Simulation summary

With LDA, we obtain for CoNiAgCu [Pmm2] (-1% uniaxial strain along [001]) a density of states within about 0.2 eV of the Fermi level of 1.153 states/eV per atom, a mean Fermi velocity of 2.373 10⁵ m/s, a spin polarisation near the Fermi level of -64.44 %, a largest spin moment on one atom of 1.549 μB, a magnetocrystalline anisotropy (positive for an easy axis) of 0.071 meV/atom and a magnetocrystalline anisotropy per volume (positive for an easy axis) of 0.968 MJ/m³.
With HLE16, we obtain for Mo2SSe2Te [No. 156] ((0001)-plane biaxial strain: +2%) a calculated band gap of 0.16 eV.
With PET-OMat-S (machine-learned potential), we obtain for MnHfSb2 [P-3m1] (remark: without LO-TO splitting) a highest zone-center phonon frequency of 207 cm-1.
With PET-OMat-S (machine-learned potential), we obtain for Fe2Pd7 [No. 189] a lowest optical phonon at the zone centre (negative if imaginary) of 60.73 cm⁻¹.
With GGA-PBEsol, we obtain for RePd5 [No. 65] ((001)-plane biaxial strain: -2.4%) a volume of 14.1 Å³/atom.
Calculations on InTaO4 [C2] with HSE06 yield a volume of 12.1 Å³/atom. In the lab, InTaO4 (P2/c) shows a volume of 11.98 Å³/atom (diffraction).
Calculations on ZrNb3Pt8 [No. 71] with SevenNet-l3i5 (machine-learned potential) yield a formation energy of -0.78 eV/atom.
With r²SCAN, we obtain for Ti6Ga2C [No. 123] a density of states within about 0.2 eV of the Fermi level of 0.947 states/eV per atom, a shear modulus (Hill average) of 82.06 GPa, a Young's modulus (Hill average) of 206.0 GPa, an elastic constant C11 of 260.6 GPa, an elastic constant C12 of 83.70 GPa and an elastic constant C13 of 93.95 GPa.
With HSE12s, we obtain for Co3Pt5 [No. 123] a net magnetic moment of 1.03 μB/atom.
Calculations on HgZn5S5Se [P3m1] (-2.4% uniaxial strain along [0001]) with HSE06 yield a calculated band gap of 2.19 eV.
Calculations on MgLa2Co2 [No. 65] (under uniaxial strain of +2.4% in the [001] direction, other dimensions fixed) with PBEsol+DMFT yield a largest lasting moment of a d shell in the paramagnet of 0.395 μB, a largest instantaneous moment of a d shell of 1.486 μB and a mass enhancement of the quasiparticles of 1.447.
Calculations on Se2S [No. 1] (under biaxial strain of -3.6% in the (001) plane, other dimensions fixed) with N12-SX yield a calculated band gap of 2.31 eV.